DFT results

Formula & Symmetry & System & Method & Remark & top zone-centre optical mode [cm⁻¹] & experiment \\
\hline
TaTi & Cmmm & -2.4% axial strain in the [100] direction & EAM (force field) & without LO-TO splitting & 246 & - \\
NbSe$_{4}$Ti & P$\bar{4}$m2 & - & MACE-MPA-0 (machine-learned potential) & without LO-TO splitting & 181 & - \\
Sb$_{2}$Se$_{2}$Te & R$\bar{3}$m & (0001) biaxial strain, ε = +1% & PBE+D3(BJ) & without LO-TO splitting & 188 & - \\
AgMo & Cmmm & -1.2% axial strain in the [100] direction & MACE-MPA-0 (machine-learned potential) & without LO-TO splitting & 171 & - \\
LaPd$_{2}$Si$_{2}$ & I4/mmm & - & PBE & without LO-TO splitting & 359 & - \\
antifluorite Li$_{2}$Se & Fm$\bar{3}$m & - & vdW-DF-C09 & without LO-TO splitting & 370 & - \\
AlSb & - & - & revTPSS & without LO-TO splitting & 311 & highest zone-centre phonon 319 cm⁻¹ (infrared reststrahlen reflectivity) \\
F$_{4}$NaY & R$\bar{3}$m & +0.5% axial strain in the [0001] direction & PBE & without LO-TO splitting & 436 & - \\